HSE06 run on MgCd2Te3 (Imm2, No. 44) finished: theoretical smallest direct gap = 2.07 eV, theoretical electronic band gap E_g with SOC included = 1.77 eV, crystallographic density D_x = 5.02 g/cm^3, energy relative to competing phases = 3 meV atom⁻¹
r²SCAN run on KLaNi4As4 (P4/mmm) finished: E_f = -0.7 eV atom⁻¹
r²SCAN+rVV10 run on Tl8RuP7O16F16 (Amm2, No. 38) finished: total magnetic moment per atom = 0.1 μ_B/atom
r²SCAN run on ScTaFe4 (11-21) (P-6m2, No. 187) finished: surface energy per unit area = 2.6 J/m2
r²SCAN run on Sr3Ca2Pb3 (P63/mcm, No. 193) finished: crystallographic density D_x = 5.43 g/cm^3, energy relative to competing phases = 84 meV atom⁻¹, atomisation energy per atom = 2.92 eV atom⁻¹, density of states at the Fermi energy = 0.59 per eV per atom
r²SCAN+U run on AlTi3O8 (Pmmn, No. 59) (remark: the magnetic order is undecided) finished: total magnetic moment per atom = 0.1 μ_B/atom
r²SCAN run on BaAcCu4 (C2/m), (001) surface finished: surface energy per unit area = 0.6 J/m2
RPBE run on ZnRhO3 (0001) (R-3, No. 148) finished: E_ads(O) from RPBE = 3.72 eV
r²SCAN run on Sc9Pt10 (P4/m) finished: theoretical band gap = 0.0 eV
r²SCAN run on Ag2PbSe3 (Cc, No. 9) finished: shear modulus of elasticity = 10 GPa, Young's modulus E = 28 GPa
r²SCAN+rVV10 run on CsCu3Ge4Si3S12 (P-43n, No. 218) finished: total magnetic moment per atom = 0.0 μ_B/atom
G0W0 with spin-orbit coupling run on Y2MgTe4 (R-3m, No. 166) finished: theoretical band gap = 2.1 eV
r²SCAN run on CaMgSiO4 olivine finished: shear modulus of elasticity = 59 GPa, Young's modulus E = 150 GPa; vs expt.: shear modulus 55.2 GPa (monticellite (olivine), single crystal, 298 K, isotropic average)
r²SCAN run on Ag (Im-3m) finished: volume per atom = 17 A^3/atom; vs expt.: Ag (Fm-3m): volume 16.87 Å³/atom (diffraction)
HSE06 run on tetragonal BaTiO3 (P4mm) finished: total magnetic moment per atom = 0.0 μ_B/atom
r²SCAN run on Ba4Mo3O12(SeO3) (P1, No. 1) finished: self-trapped hole (STH) binding energy = 1.00 eV, hole polaron level above the VBM = 2.17 eV
an estimate of Ce³⁺'s light (r²SCAN+U ΔSCF and a learned potential's force constants) run on La3Si6N11 (P4bm, No. 100) finished: predicted Stokes shift ΔS of the Ce³⁺ activator = 0.38 eV, estimated PL linewidth of each Ce(III) doublet component at T = 300 K = 264 meV
r²SCAN run on Sr8Ca7PdO16 (Cmcm) finished: shear modulus of elasticity = 60 GPa, Young's modulus E = 150 GPa
HSE06 run on Mg2PtTi2O8 (C2/m, No. 12) finished: E_f = -2.5 eV atom⁻¹
rev-vdW-DF2 run on InO(NO3) (P21/c) finished: volume per atom = 13 A^3/atom
r²SCAN, against HSE06's band edges run on AgCuZnSiTe4 (I-4, No. 82), H interstitial finished: donor energy level below the bottom of the conduction band = 1.06 eV, acceptor energy level E_A measured from the top of the valence band = 0.53 eV, depth of the defect's deepest level from the nearer band edge = 0.53 eV, formation energy of H_i⁺ at the VBM = 1.29 eV
r²SCAN+rVV10 run on NaLi2Sr2GaAs2Te2 (P21/c, No. 14) finished: total magnetic moment per atom = 0.0 μ_B/atom
r²SCAN run on Hf10Ga7 (2-1-12) (P-31m, No. 162) finished: surface energy per unit area = 1.8 J/m2
r²SCAN run on MgHf2N3 (P-3m1, No. 164) finished: volume per atom = 11 A^3/atom
r²SCAN run on HgAl4O7 (C2/c, No. 15) finished: total magnetic moment per atom = 0.0 μ_B/atom
r²SCAN run on K7Cu6Au22 (C2/m, No. 12) finished: shear modulus of elasticity = 23 GPa, Young's modulus E = 62 GPa
HSE06 run on BiIn3O6 (Ia-3) finished: theoretical smallest direct gap = 2.61 eV, theoretical electronic band gap E_g with SOC included = 2.59 eV
r²SCAN run on wurtzite GaN (P63mc) finished: E_f = -0.7 eV atom⁻¹; vs expt.: formation enthalpy -130 kJ/mol (a quantity whose measured values have been debated)
learned potential, on a structure that it relaxed and DFT didn't run on Co4Si3B (11-20) (R3, No. 146), slab: large finished: ML-potential ΔE_ads(H2O) on the ML-relaxed, not DFT-relaxed, structure = -0.40 eV, ML-potential ΔE_ads(NH3) on the ML-relaxed, not DFT-relaxed, structure = -0.92 eV, adsorption energy of H2O relative to that of NH3 from a machine-learned interatomic potential (geometry optimized with the potential, not with DFT) = 0.52 eV
r²SCAN+rVV10 run on Cu3NiTe4 (I-42m, No. 121) finished: volume per atom = 24 A^3/atom
r²SCAN+rVV10 run on Ag2NiFeSe4 (I-4, No. 82) finished: crystallographic density D_x = 5.88 g/cm^3, energy relative to competing phases = 94 meV atom⁻¹, atomisation energy per atom = 3.57 eV atom⁻¹, density of states at the Fermi energy = 0.10 per eV per atom
r²SCAN run on HfW4C5 (P63/mmc) finished: volume per atom = 11 A^3/atom